Computed values

crystal	symmetry	system	expt.	functional	remark	result
Sc3Ge2(210) surface	P4/mbm	-	-	r²SCAN	-	specific surface energy 1.5 J m-2
Ti3Hf(0001) surface	P63/mmc	-	-	GGA-PBEsol	-	specific surface energy 2.1 J m-2
Li2PdGa	F-43m	interstitial H	-	r²SCAN	-	binding energy of a single interstitial H atom -0.29 eV; change in cell volume induced by one extra hydrogen atom 3.1 Å^3; net cell magnetic moment change ΔM for one added H atom 0.00 Bohr magnetons
ReFeCa2O6	P21/c	-	ordered moment 4.2 μB (monoclinic double perovskite, low-temperature phase 2, for Fe, 2 K, neutron powder diffraction), saturation moment per atom 0.22 μB (double perovskite, 4.2 K, at 5 T)	r²SCAN	-	maximum magnetic moment on an individual atom 3.73 Bohr magnetons; μ_0M_s 0.31 T; absolute spin polarisation at the Fermi level 100 %; magnetic energy difference ΔE = E_other − EFM (lowest-energy other order) 82 meV per magnetic atom
cubic Laves phase Cu2Mg	-	-	-	RPBE	−0.55 eV and −0.52 eV on other faces	energy of oxygen adsorption with the revised Perdew–Burke–Ernzerhof (RPBE) functional -0.84 eV
VTa8Zn7O28	P1	-	-	PBE0	the magnetic order is undecided	net magnetic moment μ 0.1 μ_B/atom
OsZrSi(101) surface	Pnma	-	-	r²SCAN	-	WF 3.6 eV
CsMnS3C3N3	P21/c	-	-	r²SCAN+rVV10	-	incompressibility 17 GPa